First-principles data

With GW (G0W0 from PBE), we obtain for ordered W0.5Mo0.5Se2 [P-6m2] a calculated energy gap of 1.30 eV. As measured, W0.5Mo0.5Se2 (monolayer, P63/mmc) has an optical gap of 1.65 eV (monolayer, 12 K, photoluminescence).
With PBE, we obtain for B2 MgAu a crystallographic density D_x of 10.17 g cm⁻³, a mean NN distance of 2.863 Å, a unit-cell edge length a of 3.306 Å and a mean distance between the gold site and the 8 closest atoms of 2.863 Å. In experiments on it, a = 3.266 Å (CsCl type (B2)).
Calculations on NiRhAsBi [P3m1] with PET-OMat-S (machine-learned potential) yield a Hill shear modulus of 22.06 GPa, an aggregate Young's modulus Y (VRH) of 62.19 GPa, a second-order elastic constant C11 of 141.1 GPa, a second-order elastic constant C12 of 94.85 GPa, a second-order elastic constant C13 of 104.9 GPa and a second-order elastic constant C33 of 138.7 GPa.
Calculations on fluorite-type PtIn2 with LDA yield a calculated energy gap of 0.00 eV.
Calculations on hexagonal diamond Si [P63/mmc] (biaxially strained by -0.75% in the (0001) plane) with r2SCAN yield a strain energy per atom of 1.763 meV per atom and a mean biaxial stress (tension positive) of -1.862 GPa.
With rigid-ion Morse (force field), we obtain for rock-salt MgO (biaxially strained by -1.6% in the (001) plane) a volume of 9.3 Å³/atom. When unstrained MgO (Fm-3m) is measured, the volume is 9.28 Å³/atom (77 K, diffraction).
With GFN1-xTB (tight binding), we obtain for AlB3As4 [P-43m] (remark: doubtful: the gap is so narrow that the bands may be inverted) a conduction-band effective mass of 0.15 m_e.
Calculations on CuPt [P4/mmm] with r2SCAN yield a volume of 13.4 Å³/atom.
With AM05, we obtain for MnPd2Sb [P4/mmm] (spins alternating (001) planes) a magnetization M of 0.00 μB per atom. Measurements on MnPd2Sb (L2_1 Heusler, Fm-3m) find a saturation moment per atom of 1.1 μB.
With PBEsol, we obtain for fluorite-type CoSi2 [Fm-3m] (at 12 GPa) a density of states within about 0.2 eV of the Fermi energy of 0.317 states/eV per atom, a mean Fermi velocity ⟨v_F⟩ of 7.895 10⁵ m/s, a Drude plasma energy ħω_p averaged over directions of 6.699 eV and a bulk resistivity × MFP, directional mean of 8.919 10⁻¹⁶ Ω m². In the lab, CoSi2 (Fm-3m) at ambient pressure shows a plasma energy of 5.8 eV (optical).
Calculations on ordered Cd0.5Zn0.5Se [P3m1] (lattice parameters set to CdZnS2 values) with HSE06@PBE yield a calculated direct band gap of 1.915 eV. Experimentally, unstrained Cd0.5Zn0.5Se (alloy, F-43m) has a band gap of 2.1 eV (experimental value quoted from Adachi's 2009 compilation).
Calculations on TaNb5CN5 [P3m1] with PET-OMAD-S (machine-learned potential) (remark: without LO-TO splitting) yield a highest-frequency Γ mode without LO–TO splitting of 672 cm⁻¹.
Calculations on HgMnTe2 [R3m] with PBE (remark: not the ground state; doubtful) yield a density of states within about 0.2 eV of the Fermi energy of 0.083 states/eV per atom and a spin polarisation near the Fermi level of -6.90 %.
With PBEsol, we obtain for ordered Cd0.25Zn0.75O [P3m1] (+1.5% axial strain in the [0001] direction) (remark: without LO-TO splitting) a highest-frequency Γ mode without LO–TO splitting of 560 cm⁻¹.
Calculations on Cd5ZnS3Se3 [P3m1] (biaxially strained by +1% in the (0001) plane) with LDA yield a volume of 24.7 Å³/atom.
With PET-OMat-S (machine-learned potential), we obtain for TiTaCo6 [P4/mmm] (-1% axial strain in the [100] direction) a volume of 11.7 Å³/atom.